{"formula": "Ti3TaC4", "sg": "#221", "xc": "r2SCAN meta-GGA", "lattice parameter along the a axis [Å]": 4.366, "mass per unit volume [g/cm3]": 7.436, "mean nearest-neighbour distance [Å]": 2.183}
{"formula": "pyrite-type GeN2", "case": "under an applied pressure of 20 GPa", "xc": "r2SCAN meta-GGA", "lattice parameter along the a axis [Å]": 4.581, "mass per unit volume [g/cm3]": 6.952, "mean nearest-neighbour distance [Å]": 1.614, "minimum first-shell coordination distance d_min of Ge [Å]": 1.965, "first-shell Ge bond distance (max.) [Å]": 1.965, "relative change in volume ΔV/V0 [%]": -6.086, "lab value": "GeN2 (Pa-3) at ambient pressure: a = 4.67 Å"}
{"formula": "AuYF6", "sg": "#148", "xc": "DFT (PBEsol)", "remark": "doubtful", "lattice parameter along the a axis [Å]": 5.872, "unit-cell edge length c [Å]": 14.75}
{"formula": "ZrPdSn", "sg": "F-43m", "xc": "DFT (PBEsol)", "lattice parameter along the a axis [Å]": 6.310, "mass per unit volume [g/cm3]": 8.365, "mean nearest-neighbour distance [Å]": 2.732, "lab value": "a = 6.321 Å (diffraction), density = 8.32 g/cm³ (AgAsMg type, powder, X-ray density)"}
{"formula": "Au2Ca2PAs", "sg": "#156", "case": "under an applied pressure of 4 GPa", "xc": "DFT (PBEsol)", "lattice parameter along the a axis [Å]": 4.274, "unit-cell edge length c [Å]": 7.509, "mass per unit volume [g/cm3]": 8.108, "mean nearest-neighbour distance [Å]": 2.659, "average As-site bond length (3 nearest neighbors) [Å]": 2.482}
{"formula": "Mo2GaC", "sg": "R3m", "xc": "r2SCAN meta-GGA", "lattice parameter along the a axis [Å]": 3.022, "unit-cell edge length c [Å]": 19.93, "mass per unit volume [g/cm3]": 8.649, "mean nearest-neighbour distance [Å]": 2.270, "lab value": "Mo2GaC (P63/mmc): density = 8.79 g/cm³ (theoretical density from lattice parameters)"}
{"formula": "TlLaSeTe", "sg": "#160", "xc": "r2SCAN meta-GGA", "lattice parameter along the a axis [Å]": 4.544, "unit-cell edge length c [Å]": 23.69, "mass per unit volume [g/cm3]": 6.466, "mean nearest-neighbour distance [Å]": 3.175, "average distance d_avg from Se to the 3 nearest atoms [Å]": 3.016}
{"formula": "AlTa", "sg": "#194", "xc": "r2SCAN meta-GGA", "lattice parameter along the a axis [Å]": 2.923, "unit-cell edge length c [Å]": 9.216, "mass per unit volume [g/cm3]": 10.13, "mean nearest-neighbour distance [Å]": 2.856}
{"formula": "Mg2BaSeS2", "sg": "#71", "case": "uniaxial [001] strain of -1.5%", "xc": "r2SCAN meta-GGA", "lattice parameter along the a axis [Å]": 4.150, "lattice parameter b [Å]": 5.297, "unit-cell edge length c [Å]": 13.11, "mass per unit volume [g/cm3]": 3.793, "mean nearest-neighbour distance [Å]": 2.642, "minimum first-shell coordination distance d_min of S [Å]": 2.486}
{"formula": "AlZnRhIr", "sg": "#216", "xc": "r2SCAN meta-GGA", "lattice parameter along the a axis [Å]": 5.975, "mass per unit volume [g/cm3]": 12.07, "mean nearest-neighbour distance [Å]": 2.587, "minimum first-shell coordination distance d_min of Al [Å]": 2.587, "first-shell Al bond distance (max.) [Å]": 2.587}
{"formula": "CuPdSr2", "sg": "#160", "xc": "r2SCAN meta-GGA", "lattice parameter along the a axis [Å]": 4.373, "unit-cell edge length c [Å]": 23.42, "mass per unit volume [g/cm3]": 4.435, "mean nearest-neighbour distance [Å]": 2.858, "minimum first-shell coordination distance d_min of Pd [Å]": 2.525, "first-shell Pd bond distance (max.) [Å]": 2.525}
{"formula": "PtHf3S3Se5", "sg": "#156", "case": "(0001)-plane biaxial strain: -1%", "xc": "r2SCAN+rVV10", "lattice parameter along the a axis [Å]": 3.650, "unit-cell edge length c [Å]": 23.79, "mass per unit volume [g/cm3]": 7.390, "mean nearest-neighbour distance [Å]": 2.561, "minimum first-shell coordination distance d_min of Se [Å]": 2.487, "first-shell Se bond distance (max.) [Å]": 2.662}
{"formula": "WRu2Ni", "sg": "I4/mmm", "xc": "r2SCAN meta-GGA", "lattice parameter along the a axis [Å]": 3.862, "unit-cell edge length c [Å]": 7.195, "mass per unit volume [g/cm3]": 13.76, "mean nearest-neighbour distance [Å]": 2.639}
{"formula": "Bi2Se3", "sg": "C2/m", "xc": "r2SCAN+D3(BJ)", "lattice parameter along the a axis [Å]": 7.175, "lattice parameter b [Å]": 4.142, "unit-cell edge length c [Å]": 10.06, "mass per unit volume [g/cm3]": 7.492, "mean nearest-neighbour distance [Å]": 2.895, "average distance d_avg from Bi to the 6 nearest atoms [Å]": 2.962, "lab value": "Bi2Se3 (trigonal, R-3m): density = 7.4 g/cm³"}
{"formula": "Zn3S2Te", "sg": "#186", "xc": "r2SCAN meta-GGA", "lattice parameter along the a axis [Å]": 3.984, "unit-cell edge length c [Å]": 19.57, "mass per unit volume [g/cm3]": 4.789, "mean nearest-neighbour distance [Å]": 2.377}
{"formula": "NbCs2F4", "sg": "#139", "xc": "DFT (PBEsol)", "lattice parameter along the a axis [Å]": 4.302, "unit-cell edge length c [Å]": 14.69, "mass per unit volume [g/cm3]": 5.312, "mean nearest-neighbour distance [Å]": 2.405}